Task: estimate the DFT (PBEsol) result for an isolated sheet of Ti3SeS5.
Answer: density of states within about 0.2 eV of the Fermi level 0.197 states/eV per atom

Q: What does optB88-vdW give for ZrTeSe (P3m1)?
A: The density of states within about 0.2 eV of the Fermi level is 0.168 states/eV per atom and the mean Fermi velocity is 3.463 10⁵ m/s.

Q: What does PW91 give for TiTaCoAl (Pmmm) (+3.38% shear strain between [001] and [100])?
A: The density of states within about 0.2 eV of the Fermi level is 1.038 states/eV per atom, the mean Fermi velocity is 3.377 10⁵ m/s, the energy relative to the unstrained cell is 2.956 meV/atom and the shear stress is 1.841 GPa.

Q: What does DFT (PBEsol) give for hcp Zr?
A: The density of states within about 0.2 eV of the Fermi level is 1.132 states/eV per atom, the mean Fermi velocity is 3.246 10⁵ m/s, the shear modulus (Hill average) is 31.68 GPa, the Young's modulus (Hill average) is 85.86 GPa, the energy relative to the P6/mmm structure is 9.89 meV/atom and the Poisson's ratio (Hill average) is 0.355.
Measurements on it find a shear modulus of 33 GPa (hexagonal), a Young's modulus of 96 GPa (hcp) and a Poisson's ratio of 0.34 (polycrystal, 295 K).

Q: What does PBE+D3(BJ) give for AuAl3 (Fm-3m) (remark: doubtful)?
A: The density of states within about 0.2 eV of the Fermi level is 0.321 states/eV per atom.

Q: What does RPBE give for Ba3C (P63/mcm)?
A: The density of states within about 0.2 eV of the Fermi level is 0.715 states/eV per atom.

Q: What does WC give for CuAsF4 (Cmmm) (at 8 GPa)?
A: The density of states within about 0.2 eV of the Fermi level is 0.439 states/eV per atom, the spin polarisation near the Fermi level is -61.51 % and the largest spin moment on one atom is 0.171 μB.

Q: What does DFT (PBEsol) give for V4Si3Ge (Pmmm)?
A: The density of states within about 0.2 eV of the Fermi level is 0.720 states/eV per atom.